At the HSE12s level, Si₂S₃O [C2] (+1% (010) biaxial strain) shows a calculated electronic band gap of 4.57 eV.
Measurements on KSnSb (P63mc) find a band gap of 0.54 eV (powder, diffuse reflectance). At the PBEsol+D3 level, KSnSb [P3m1] shows a calculated electronic band gap of 0.23 eV.
At the HSE06 level, TaCr₂Mn [F4̄3m] shows a calculated electronic band gap of 0.00 eV.
At the HSE06 level, ZnCd4S2Te3 [R3m] shows a calculated electronic band gap of 0.95 eV.
Experiment gives BiSeI (SbSI type, Pnma) a band gap of 1.32 eV. At the HSE06+D3(BJ) level, bismuth selenoiodide [C2/m] shows a calculated electronic band gap of 1.77 eV.
According to MS0, SrZrPt₂ [P4/mmm] has a calculated electronic band gap of 0.00 eV.
At the HSE06 level, Ir₄GeSi [P4mm] shows a calculated electronic band gap of 0.00 eV.
At the HSE06 level, CoHgC4N4Se3S [P1] (on the lattice of CdHgC4N4Se3S) shows a calculated electronic band gap of 3.05 eV.
According to HSE06, Ca4TeSeF4 [Cmmm] (+2% biaxial strain in the (001) plane) has a calculated electronic band gap of 2.83 eV.
At the LDA level, PtPd2Cd [P4/mmm] (on the lattice of PtPd2In) shows a calculated electronic band gap of 0.00 eV.
According to CAM-B3LYP, In5GaP4As2 [P3m1] has a calculated electronic band gap of 3.03 eV.
At the HSE06 level, Li₂InBiTe₄ [P2/m] shows a calculated electronic band gap of 0.24 eV.